Computed values

We ran r2SCAN+rVV10 on FeCl<sub>2</sub>·2H<sub>2</sub>O in C2/m, monoclinic and found that its average volume per atom is 12 Å^3/atom. As measured, FeCl2·2H2O (C2/m) has a volume of 12.57 Å³/atom (diffraction).
We ran PBE on CeBC<sub>8</sub> in C2/m, monoclinic and found that its average volume per atom is 11 Å^3/atom.
When Co<sub>3</sub>Ni<sub>3</sub>Pt<sub>2</sub> in R-3m, rhombohedral (double counting: fixed, kelvin: 600) is calculated with PBEsol+DMFT at 600 K with a fixed double counting, paramagnetic, the DMFT gap in the paramagnetic phase is 0.0 eV, the m*/m<sub>band</sub> (DMFT) is 2.4, the Sommerfeld parameter γ per f.u. in dynamical mean-field theory (DMFT) is 139.4 mJ/(mol K²), the largest PM-state long-lived site magnetic moment along one axis calculated with DMFT is 1.1 μB and the largest equal-time local moment along one axis in DMFT is 1.75 μB.
When quadruple perovskite Fe$_4$Cu$_3$TmO$_{12}$ in Im$\bar{3}$ is calculated with r2SCAN+U (remark: 4f levels left out), the calculated electronic band gap is 0.9 eV.